Q: What does DFT (PBEsol) give for rhombohedral RbBe2BO3F2 (R32) (-1.2% biaxial strain in the (0001) plane)?
A: The orientationally averaged effective hole mass (harmonic average) is 2.066 m0, the energy difference ΔE with respect to the unstrained lattice is 3.071 meV atom⁻¹ and the mean biaxial stress (tension positive) is -3.083 GPa.

Task: estimate the DFT (r2SCAN) result for matlockite-type CaFCl (+3.6% biaxial strain in the (100) plane, other dimensions held).
Answer: electron band mass 0.72 m0

When Ni (Fm-3m) is measured, the bulk modulus is 172.2 GPa (single crystal, 303 K, rectangular parallelepiped resonance).
Q: What does DFT-LDA give for Ni (Fm-3m)?
A: The bulk modulus is 261 GPa.

Task: estimate the DFT (PBEsol) result for monoclinic ZrGeSi2O8 (C2).
Answer: crystal density 2.807 g/cc, mean NN distance 1.665 angstrom, a 7.463 angstrom, b-axis length 7.434 angstrom, cell length c 7.423 angstrom and conventional unit cell angle β 90.93 degrees